Computed values

Compound, Symmetry, Case, Theory, Remark, Result, experiment
RbB2AsO6, I-42d, -, r2SCAN meta-GGA, -, formation energy -2.11 eV atom⁻¹, -
AgSi2P3, Cmc21, -, "r²SCAN with the gap of HSE06, with independent particles", -, 365 nm k value of the film 1.59; index of refraction of the film at 365 nm 4.13, -
BaSrV2O6, P63/mmc, -, r2SCAN meta-GGA, -, density ρ 5.63 g/cm^3; E_compound − E_competing phases 75 meV/atom; cohesive energy (E_coh) 5.98 eV atom⁻¹; DOS(E_F) 0.24 per eV per atom, -
α-quartz SiO2, -, -, r2SCAN meta-GGA, without LO-TO splitting, highest phonon wavenumber at q = 0 (without LO–TO splitting) 1163 cm^-1, "highest zone-centre phonon = 1157 cm⁻¹ (1.5 K, infrared reflectivity fit)"
Li3Ti4SbO12, R3, -, r2SCAN meta-GGA, -, average volume per atom 10.0 A^3/atom, -
Zn3SnSb4, I-42m, -, r2SCAN meta-GGA, -, shear modulus μ 9 GPa; tensile modulus 25 GPa, -
MgCu2Ge, Cmcm, -, DFT (PBEsol), -, intrinsic (phonon-limited) resistivity along the easy transport direction at room temperature 7.43 micro-ohm cm; ρ_max/ρ_min over crystal directions 3.53; ρ_ph(77 K) from Ziman's resistivity formula 2.03 micro-ohm cm; temperature coefficient of resistivity (TCR) due to electron-phonon scattering at room temperature 0.354 % per K; electron momentum relaxation time at room temperature (Drude model) 12.0 fs; Drude plasma frequency ω_p from PBEsol 6.06 eV, -
CoBe4Al, F-43m, -, r2SCAN meta-GGA, -, average volume per atom 8.7 A^3/atom, -
YZr3Ni5Sb5, P1, -, HSE06 hybrid DFT, -, computed bandgap energy 0.69 eV, -
LiCaZn12, Fm-3c, spin-orbit: if heavy, r2SCAN meta-GGA, -, "ρ(300 K) for 8 nm × 8 nm wire (r2SCAN, SOC-corrected where applicable) 62.1 micro-ohm cm", -
CsDy3Se5, Pnma, -, HSE06 hybrid DFT, 4f levels left out, computed bandgap energy 2.05 eV, -
NaAu2Tl, Pmma, -, "phonons alone in r²SCAN, at 300 K", -, electron MFP at room temperature from r²SCAN 7.3 nm, -
Ba3CaCe3ThAs8, R-3m, -, r²SCAN+rVV10, -, density ρ 5.92 g/cm^3; E_compound − E_competing phases 42 meV/atom; cohesive energy (E_coh) 4.79 eV atom⁻¹, -
Sr2ZnTaO6, R-3, -, r²SCAN+D3, -, density ρ 6.91 g/cm^3; E_compound − E_competing phases 65 meV/atom; DOS(E_F) 0.31 per eV per atom, -
V2CH, P-3m1, -, "phonons alone in r²SCAN, at 300 K", -, electron MFP at room temperature from r²SCAN 8.1 nm, -
TiWIr2Pt2Zn2, P-4m2, (1 1 1) surface, r2SCAN meta-GGA, -, work function φ 4.42 eV, -
MoRe3B4, P3m1, -, r2SCAN meta-GGA, -, average volume per atom 10.6 A^3/atom, -
Co2Pt, Pnma, -, r2SCAN meta-GGA, -, formation energy -0.08 eV atom⁻¹, -
NaLiCa4Sb2O2, P-4m2, -, "HSE06 with spin-orbit coupling where it matters, averaged at 300 K, over all directions", -, HSE06 mean hole effective mass m_h* 0.31 m0, -
P2O5, C2/c, -, PBE0, -, average volume per atom 9.4 A^3/atom, "P2O5 (Pnma): volume = 11.50 Å³/atom (233 K, diffraction)"
Zr6N5, R-3m, (01-18) surface, r2SCAN meta-GGA, -, work function φ 2.67 eV, -
AcTa2O6, Pmma, -, r²SCAN+rVV10, -, density ρ 8.91 g/cm^3; cohesive energy (E_coh) 7.47 eV atom⁻¹; DOS(E_F) 0.218 per eV per atom, -
Ni6Fe3S8, R3m, -, r2SCAN meta-GGA, the magnetic order is undecided, maximum local magnetic moment 2.92 μB; J_s 0.05 T; spin polarization ratio at the Fermi energy (absolute value) 37 %, -
AlAsO4, I-4, -, TASK, -, "excess of the minimum direct energy gap over E_g (DFT, TASK functional) 0.00 eV", -